First-principles data

At the DFT-HSE06 level, V4SiTe4S4 (space group F-43m) shows a computed VBM–CBM gap of 0.89 eV.
At the DFT-r2SCAN level, Y3MnO7 (space group Amm2) shows a largest local moment of 1.90 μB, a net magnetization of 0.17 T and a ferromagnetic stabilization energy relative to the lowest competing magnetic order of 3 meV per magnetic atom.
At the DFT-HSE06 level, KO3 (space group I4/mcm) shows a computed VBM–CBM gap of 3.36 eV.
According to DFT-r2SCAN, RaPd2P4 (space group I4/mmm) has an elastic shear modulus of 29 GPa and a Young modulus of 78 GPa.
At the PBEsol+DMFT at 600 K with a fixed double counting, paramagnetic level, Y4Ni3Pb4 (space group R3) (double counting: fixed, kelvin: 600) shows a band gap of the paramagnetic state from DMFT of 0.0 eV, a DMFT quasiparticle mass enhancement m*/mb of 1.12, a DMFT Sommerfeld coefficient Cel/T per formula unit of 19.4 mJ/(mol K²), a max. long-lived local moment mz (DMFT, PM phase) of 0.10 μB and a largest instantaneous local magnetic moment along one axis from DMFT of 1.00 μB.
At the DFT-r2SCAN level, TiV3 (space group P4/nmm) shows an elastic shear modulus of 50 GPa and a Young modulus of 131 GPa.
When ScSb (Fm-3m) is measured, the bulk modulus is 58 GPa (powder, synchrotron X-ray diffraction under pressure). According to r²SCAN, Reuss's bound at 300 K, rock-salt ScSb (space group Fm-3m) has a bulk modulus in the Reuss approximation at room temperature from the r2SCAN meta-GGA of 67.8 GPa.
When PtCu3 (Pm-3m) is measured, the formation enthalpy is -43.19 kJ/mol (powder, direct synthesis calorimetry). According to DFT-r2SCAN, PtCu3 (space group Pm-3m) has a ΔEf of -0.16 eV/atom.